Simulation summary

Within PBEsol, cubic Cs2LiSb (F-43m) (remark: doubtful) is found to have a mean electronic relative permittivity of 8.855 and a long-wavelength refractive index (mean over directions) of 2.976.
Within r²SCAN, B6AsP3Sb2 (P1) (remark: doubtful) is found to have a mean electronic relative permittivity of 9.868 and a long-wavelength refractive index (mean over directions) of 3.141.
orthorhombic Rb2InGaH4 (Amm2) (on the lattice of K2InGaH4) was studied in PBEsol (remark: doubtful: two programs disagree under PBEsol), where its mean electronic relative permittivity equals 5.979 and its long-wavelength refractive index (mean over directions) equals 2.445.
Within EV93, tetragonal Rb2SeCl4Br2 (I4/mmm) is found to have a mean electronic relative permittivity of 3.508, a long-wavelength refractive index (mean over directions) of 1.873 and a birefringence (extraordinary less ordinary index) of 0.130.
In the lab, Zn2SnO4 (Fd-3m) shows an electronic permittivity of 4.13 (film, optical reflectance) and a refractive index of 2. tetragonal Zn2SnO4 (I-42m) was studied in GAM, where its mean electronic relative permittivity equals 4.015 and its long-wavelength refractive index (mean over directions) equals 2.004.
Within r²SCAN+D3(BJ), Cs2CaI3Cl (Immm) is found to have a mean electronic relative permittivity of 2.928 and a long-wavelength refractive index (mean over directions) of 1.711.
Within PBEsol, orthorhombic Mg3ZnSe4 (Amm2) is found to have a mean electronic relative permittivity of 5.073 and a long-wavelength refractive index (mean over directions) of 2.252.
monoclinic KRbTl2O2 (Cm) was studied in EV93, where its mean electronic relative permittivity equals 4.677 and its long-wavelength refractive index (mean over directions) equals 2.163.